DFT results

ZnAg2FeO4 (P2/m), spins parallel by DFT (PBEsol) => lattice constant a 5.223 Å, lattice constant b 2.918 Å, lattice constant c 6.374 Å, density 7.168 g/cm³, mean distance to the nearest neighbour 1.946 Å
Cu4P3S4 (P-1), -1.6% biaxial strain in the (001) plane by r2SCAN meta-GGA => lattice constant a 6.235 Å, lattice constant b 6.747 Å, lattice constant c 10.32 Å, density 4.007 g/cm³, mean distance to the nearest neighbour 2.142 Å, shortest distance from Cu to its first shell of neighbours 2.185 Å
Bi2Ca5O2 (P4/mmm), +3.6% biaxial strain in the (001) plane by HSE06 hybrid DFT => lattice constant a 4.962 Å, lattice constant c 9.373 Å, density 4.679 g/cm³, mean distance to the nearest neighbour 2.612 Å, shortest distance from Ca to its first shell of neighbours 2.242 Å, longest distance from Ca to its first shell of neighbours 2.506 Å
Cu5Hg (P-62m) by r2SCAN meta-GGA => lattice constant a 4.605 Å, lattice constant c 4.254 Å, density 11.02 g/cm³, mean distance to the nearest neighbour 2.575 Å, shortest distance from Hg to another atom 2.659 Å
Ag2CuAu9 (Cmmm), at 8 GPa by r2SCAN meta-GGA => lattice constant a 3.961 Å, lattice constant b 12.12 Å, lattice constant c 8.110 Å, density 17.51 g/cm³, mean distance to the nearest neighbour 2.791 Å, shortest distance from Cu to its first shell of neighbours 2.763 Å
Al5Ru6W (Cmmm) by r2SCAN meta-GGA => lattice constant a 4.255 Å, lattice constant b 12.72 Å, lattice constant c 6.004 Å, density 9.457 g/cm³, mean distance to the nearest neighbour 2.588 Å
Sr5N2SeS (Cm) by HSE06 hybrid DFT => lattice constant a 14.09 Å, lattice constant b 4.966 Å, lattice constant c 8.121 Å, density 4.116 g/cm³, mean distance to the nearest neighbour 2.654 Å, β of the conventional cell 124.9 °
Zr4Mg5 (I4/mmm) by r2SCAN meta-GGA => lattice constant a 9.814 Å, lattice constant c 4.255 Å, density 3.942 g/cm³, mean distance to the nearest neighbour 3.095 Å, shortest distance from Zr to its first shell of neighbours 3.083 Å, longest distance from Zr to its first shell of neighbours 3.329 Å
CaV3O8 (C2/m) by r2SCAN meta-GGA => lattice constant a 8.502 Å, lattice constant b 5.584 Å, lattice constant c 6.756 Å, density 3.323 g/cm³, mean distance to the nearest neighbour 1.780 Å, β of the conventional cell 90.10 °
ordered TiFeRhGa0.5Al0.5 (P-4m2) by DFT (PBEsol) => lattice constant a 4.170 Å, lattice constant c 5.899 Å, density 8.255 g/cm³, mean distance to the nearest neighbour 2.550 Å
SnS2O8 (C2/m) by r²SCAN+rVV10 => lattice constant a 9.673 Å, lattice constant b 6.244 Å, lattice constant c 4.711 Å, density 3.697 g/cm³, mean distance to the nearest neighbour 1.528 Å, β of the conventional cell 101.1 °
defect chalcopyrite cadmium aluminum selenide, +1.6% biaxial strain in the (001) plane by r2SCAN meta-GGA => lattice constant a 5.914 Å, lattice constant c 10.55 Å, density 4.340 g/cm³, mean distance to the nearest neighbour 2.439 Å, shortest distance from Al to its first shell of neighbours 2.398 Å, longest distance from Al to its first shell of neighbours 2.404 Å; vs measured: unstrained CdAl2Se4 (defect chalcopyrite, I-4): a = 5.747, c = 10.68 Å (298 K); unstrained CdAl2Se4 (tetragonal, chalcopyrite type, I-4): density 4.54 g/cm³ (calculated from X-ray cell)
CrMoCN (P3m1), -1% biaxial strain in the (0001) plane by DFT (PBEsol) => lattice constant a 2.754 Å, lattice constant c 5.426 Å, density 8.105 g/cm³, mean distance to the nearest neighbour 2.057 Å, shortest distance from N to its first shell of neighbours 2.036 Å, longest distance from N to its first shell of neighbours 2.149 Å
LuScSi (I4/mmm), -2% biaxial strain in the (001) plane by r2SCAN meta-GGA => lattice constant a 4.077 Å, lattice constant c 15.20 Å, density 6.519 g/cm³, mean distance to the nearest neighbour 2.870 Å, shortest distance from Sc to its first shell of neighbours 2.855 Å, longest distance from Sc to its first shell of neighbours 2.883 Å
C8H22N2O20 (P-1), at 3 GPa by rVV10 => lattice constant a 5.682 Å, lattice constant b 6.986 Å, lattice constant c 10.22 Å, density 1.944 g/cm³, mean distance to the nearest neighbour 1.135 Å, shortest distance from C to its first shell of neighbours 1.242 Å; vs measured: C8H22N2O20 (P-1): a = 6.237, b = 7.194, c = 10.475 Å (single crystal, 100 K, single-crystal X-ray diffraction, on the paper's own axes)
Ta2VFe3 (P63/mmc) by r2SCAN meta-GGA (remark: doubtful) => lattice constant a 4.897 Å, lattice constant c 7.960 Å, density 11.66 g/cm³, mean distance to the nearest neighbour 2.552 Å